Compound; Symmetry; Case; Method; Remark; Result; experiment
Pd2NiRu5; I4/mmm, tetragonal; -; PBEsol; -; bulk modulus K 289 GPa; -
Sn6SiC; P3m1; -; PET-OMAD-S (machine-learned potential); -; frequency of the lowest Γ-point optical mode (negative values denote imaginary frequencies) 18.96 cm^-1; -
Ca4BiTe2Br; I4/mmm, tetragonal; -; PBEsol; -; "c13 13.21 GPa; c33 67.76 GPa; c44 16.09 GPa; VRH Poisson's ratio 0.242; vL (polycrystal) 3.721 km s⁻¹; vt (polycrystal) 2.169 km s⁻¹"; -
MgYCu2Si2; P-3m1, trigonal; -; PBEsol; -; "density of states within about 0.2 eV of the Fermi energy 0.353 states/eV per atom; polycrystalline shear modulus in the Voigt-Reuss-Hill approximation 67.76 GPa; Young's modulus (Voigt–Reuss–Hill average) 166.6 GPa; c11 234.3 GPa; c12 67.77 GPa; c13 56.45 GPa"; -
rhombohedral BaTiO3; R3m; +2% biaxial strain in the (10-10) plane; PBEsol; -; calculated direct gap Eg,dir 2.774 eV; unstrained BaTiO3 (tetragonal, P4mm): smallest direct gap 3.13 eV (single crystal, 298 K, from k^2 extrapolation, optical absorption edge)
AuIn; Pnma; -; MACE-MPA-0 (machine-learned potential); -; ΔHf -0.22 eV atom⁻¹; AuIn (phase not stated): formation enthalpy -10.8 kcal/mol (298.15 K)
Zr2TiAu; P4/mmm, tetragonal; +1.6% biaxial strain in the (100) plane; optB86b-vdW; -; density of states within about 0.2 eV of the Fermi energy 0.905 states/eV per atom; -
ordered Sn0.5Si0.125Ge0.375; Pmm2, orthorhombic; +4.5% shear strain between [001] and [100]; PBEsol; without LO-TO splitting; highest-frequency Γ mode without LO–TO splitting 333 cm^-1; -
TaCoAl; Imma, orthorhombic; -; r2SCAN; -; ΔHf -0.35 eV atom⁻¹; -
MnInAl; P4_2/mmc, tetragonal; -; HSE06; not the ground state; total magnetic moment per atom 1.16 μB per atom; -
TiSe; P-6m2, hexagonal; -; MACE-MPA-0 (machine-learned potential); -; volume 17.2 Å3/atom; TiSe (P63/mmc): volume 17.06 Å³/atom (diffraction)
TiGeSi2O8; Immm, orthorhombic; -0.8% biaxial strain in the (001) plane; PBEsol; -; "frequency of the lowest Γ-point optical mode (negative values denote imaginary frequencies) 111.7 cm^-1; average ε∞ 4.776; static refractive index n(0) averaged over directions 2.186"; -
2H delafossite AgAlO2; -; +3% uniaxial strain along [0001], other dimensions held; LDA; -; "E_strained − E_unstrained 15.29 meV/atom; σ (uniaxial, tension positive) 14.57 GPa"; -
Na2Hg2TeSe; C2/m, monoclinic; -; PBEsol; doubtful; "average ε∞ 8.391; static refractive index n(0) averaged over directions 2.897"; -
TaW4; P-1, triclinic; -; HSE12s+SOC; -; density of states within about 0.4 eV of the Fermi energy 0.275 states/eV per atom; -
GaAl3PAs3; Cm, monoclinic; -1.5% biaxial strain in the (010) plane, other dimensions held; PBEsol; -; calculated bandgap 1.21 eV; -